With PET-OMAD-S (machine-learned potential), we obtain for TlBPAs (R3m) (-3% biaxial strain in the (11-20) plane) a mean atomic volume of 19.1 Å³/atom. Calculations on Te (Pm-3m) with PBE yield a mean atomic volume of 33.2 Å³/atom. In experiments on Te (P3121), the volume is 33.94 Å³/atom (diffraction). With SCAN, we obtain for VNbSiN (R3m) (at 1.5 GPa) a mean atomic volume of 12.5 Å³/atom. Calculations on PZT 50/50 (Pb2ZrTiO6) (P4mm) (+0.8% biaxial strain in the (001) plane) with AM05 yield a computed minimum direct band gap of 1.998 eV. Calculations on 4H-germanium (P6_3/mmc) (-3% biaxial strain in the (10-10) plane) with PET-MAD-S 1.6 (machine-learned potential) yield a mean atomic volume of 22.1 Å³/atom. When unstrained Ge (Fd-3m) is measured, the volume is 22.63 Å³/atom (298 K, diffraction). With PBE, we obtain for Pt (Fm-3m) a near-Fermi-level density of states (DOS, window half-width ≈ 0.2 eV) of 1.893 states/eV per atom, a Fermi velocity averaged over the Fermi surface of 4.151 10⁵ m/s, a direction-averaged Drude plasma frequency of 8.492 eV and a direction-averaged ρλ of 3.564 10⁻¹⁶ Ω m². Experimentally, it has a plasma energy of 5.15 eV (fcc, optical). With r²SCAN, we obtain for strontium nickel oxide (Sr2Ni3O5) (Immm) a net magnetic moment μ of 0.00 μB/atom. Calculations on molybdenum tin telluride (Mo3SnTe8) (P-6m2) with r2SCAN+rVV10 yield a near-Fermi-level density of states (DOS, window half-width ≈ 0.4 eV) of 0.209 states/eV per atom. With HSE06@PBE, we obtain for ZrO2 (Pca21) a computed electronic band gap of 5.89 eV. When ZrO2 (P21/c) is measured, the band gap is 5.3 eV. Calculations on scandium indium aluminum oxide (ScInAl2O6) (P-3m1) with GW (G0W0@PBE) yield a computed minimum direct band gap of 4.680 eV. With MACE-MPA-0 (machine-learned potential), we obtain for Zn3CdSnSiO8 (R3m) an arithmetic mean of the Voigt and Reuss shear moduli of 24.81 GPa, a polycrystalline Young's modulus (Hill) of 70.55 GPa, a C11 of 204.5 GPa, a C12 of 137.6 GPa, a C13 of 117.9 GPa and a C33 of 204.3 GPa. With revPBE, we obtain for Re3FeSi4 (R3) (remark: doubtful: it includes the strain energy of another functional's geometry) a formation enthalpy of -0.29 eV per atom.